{"compound": "cubic zinc sulphate", "space_group": "F-43m", "method": "MS2", "computed band-gap energy [eV]": 4.94}
{"compound": "rhombohedral La3Co2", "space_group": "R-3", "system": "fixed La3Ir2 cell", "method": "BLYP", "computed band-gap energy [eV]": 0.00}
{"compound": "boron nitride", "system": "2D slab", "method": "LDA", "computed band-gap energy [eV]": 4.60}
{"compound": "hexagonal WMoS4", "space_group": "P-6m2", "system": "(0001) in-plane biaxial strain of -1.2%", "method": "HSE06@PBE", "computed band-gap energy [eV]": 1.31, "observed": "unstrained WMoS4 (alloy, P63/mmc): band gap = 1.4 eV (photoluminescence at ambient conditions)"}
{"compound": "hexagonal zinc(II) selenide", "method": "HSE06@PBE", "computed band-gap energy [eV]": 2.15, "observed": "band gap = 2.83 eV (wurtzite)"}
{"compound": "BeCd2HgTe4", "space_group": "Pmm2", "method": "HSE06@PBE", "computed band-gap energy [eV]": 1.40}
{"compound": "trigonal Sc2Te2ClI", "space_group": "P3m1", "method": "GW (G0W0@PBEsol)", "computed band-gap energy [eV]": 1.89}
{"compound": "BaSrTi2O6", "space_group": "Pm", "method": "HSEsol", "computed band-gap energy [eV]": 3.36, "observed": "Ba0.5Sr0.5TiO3 (alloy, Pm-3m): optical gap = 3.2 eV (film, spin-coated at 8000 rpm on Si(100), annealed 850 C, reflectance Tauc plot)"}
{"compound": "rhombohedral GeSi4", "space_group": "R3m", "system": "(0001) in-plane biaxial strain of +1.5%", "method": "GGA-PBE", "computed band-gap energy [eV]": 0.59, "observed": "Si0.8Ge0.2 (alloy, amorphous): optical gap = 1.62 eV (film, hydrogenated (a-Si1-xGex:H), glow discharge)"}
{"compound": "cubic perovskite BTO", "system": "(111) in-plane biaxial strain of -1%", "method": "GW (G0W0@PBEsol)", "computed band-gap energy [eV]": 3.13, "observed": "unstrained BaTiO3 (Pm-3m): band gap = 3.41 eV (thermal gap from high-temperature equilibrium conductivity (above 600 C), conductivity minimum vs PO2)"}
{"compound": "CsCl-type cesium hydride", "space_group": "Pm-3m", "system": "[110]–[001] shear strain: +1.5%", "method": "PBE0", "computed band-gap energy [eV]": 4.17, "observed": "CsH (Fm-3m): band gap = 4.4 eV (at zero pressure)"}
{"compound": "hexagonal VMo2C3", "space_group": "P-6m2", "method": "GGA-PBE", "computed band-gap energy [eV]": 0.00}